hexagonal BN, [0001] axis strained uniaxially by -1.6%; DFT-LDA; energy relative to the unstrained cell 0.527 meV/atom; uniaxial stress, positive in tension -0.571 GPa
IrCu3 (Fm-3m, no. 225); r²SCAN; volume 12.4 Å³ per atom
1T-SnSe2 (P-3m1, no. 164), (0001) in-plane biaxial strain of -0.5%; DFT-LDA; energy relative to the unstrained cell 0.457 meV/atom; mean in-plane stress, positive in tension -0.599 GPa
CuAl2 (I4/mmm, no. 139), lattice parameters set to RuAl2 values; GGA-PBEsol; density of states within about 0.2 eV of the Fermi level 0.417 states/eV per atom; mean Fermi velocity 10.28 10⁵ m/s
fcc Tl; GGA-PBEsol; volume 28.0 Å³ per atom [experiment: Tl (P63/mmc): volume 28.57 Å³/atom (297 K, diffraction)]
TlInAsBr (Fmmm, no. 69), (100) in-plane biaxial strain of -1%; GGA-PBE; density of states at the Fermi level 0.199 states/eV per atom; energy relative to the unstrained cell 0.462 meV/atom; mean in-plane stress, positive in tension -0.340 GPa
ZrOS (P3m1, no. 156); vdW-DF; bulk modulus 48 GPa
CrVO4 (Cmmm), started as Cmmm; GGA-PBE; lattice constant a 6.359 Å; lattice constant b 6.430 Å; lattice constant c 2.880 Å; density 4.708 g/cm³; mean distance to the nearest neighbour 1.915 Å; shortest distance from Cr to another atom 1.919 Å
InSb; PW91; volume 35.9 Å³ per atom [experiment: volume 34.12 Å³/atom (diffraction)]
In2Ga4As5Sb (P3m1, no. 156); PBE+D3; energy of formation -0.24 eV per atom
CrB-type CaSi, P = 2 GPa; GGA-PBEsol (remark: doubtful); mean Fermi velocity 3.414 10⁵ m/s
AlSb (P4/mmm, no. 123); r²SCAN; volume 25.5 Å³ per atom [experiment: AlSb (F-43m): volume 28.86 Å³/atom (diffraction)]
InGaO3 (R3c, no. 161); SevenNet-0 (machine-learned potential); energy of formation -1.70 eV per atom
LaGeSi (I-4m2, no. 119); MACE-MPA-0 (machine-learned potential); volume 23.0 Å³ per atom
W2MoGeSi5 (Cm), +1% biaxial strain in the (001) plane; PET-OMAD-S (machine-learned potential); volume 13.8 Å³ per atom
ordered Sb2Se1.5Te1.25S0.25, 2D slab, in-plane εxx = εyy = +1%; PET-MAD-S 1.6 (machine-learned potential); energy relative to the unstrained cell 0.685 meV/atom; mean in-plane stress, positive in tension 0.462 N/m